First-principles data

spline MEAM (force field) gives silicon-XII (remark: doubtful: this method may have relaxed the cell to another structure than the given one) an isotropic aggregate VS of 6.279 km s⁻¹ and a θD from elastic constants of 809.8 K. Measurements on Si (Fd-3m) find a transverse speed of sound of 5.33 km/s. Measurements on Si (phase not stated) find a Debye temperature of 645 K (low temperature limit).
DFT (PBEsol) gives ZnGeS2 in R-3m, rhombohedral a mass per unit volume of 4.820 g/cm3, a nearest-neighbor distance averaged over all atoms of 2.564 Å, a lattice constant a of 3.686 Å, a cell parameter along the c axis of 17.75 Å and a mean distance between the sulfur site and the 6 closest atoms of 2.593 Å.
HSE06 hybrid DFT predicts that TiCrO4 in Pmn21, orthorhombic (applied [010]–[001] shear of +2.25%) has a highest spin magnetic moment among all atomic sites of 1.737 μ_B.
r2SCAN meta-GGA predicts that Al3NPSb in Cm, monoclinic (+1.5% strain along [100], no Poisson relaxation) has a D(E) averaged from about 0.2 eV below to about 0.2 eV above EF of 0.137 states/eV per atom, an elastic strain energy of 2.526 meV per atom and a σ_uniaxial (tensile > 0) of 2.884 GPa.
DFT (PBE) predicts that kyanite (Al2SiO5) has a lattice constant a of 5.644 Å, a cell length b of 7.214 Å, a cell parameter along the c axis of 7.944 Å, a mass per unit volume of 3.534 g/cm3, a nearest-neighbor distance averaged over all atoms of 1.734 Å and a shortest Al–X distance (X any atom) of 1.836 Å. Measurements on it find a = 7.12, b = 7.848, c = 5.574 Å (single crystal, single-crystal X-ray diffraction, on the paper's own axes) and a density of 3.6 g/cm³ (kyanite, specific gravity).
RPBE predicts that Fe2CoPt in R3m has a net magnetic moment μ of 1.89 Bohr magnetons per atom.
DFT (PBEsol) predicts that WMoSiN in Pmm2, orthorhombic has a calculated VBM–CBM gap of 0.00 eV.
PBE+D3(BJ) predicts that BiSbSe3 in Pnma, orthorhombic has an average volume per atom of 26.9 Å³/atom.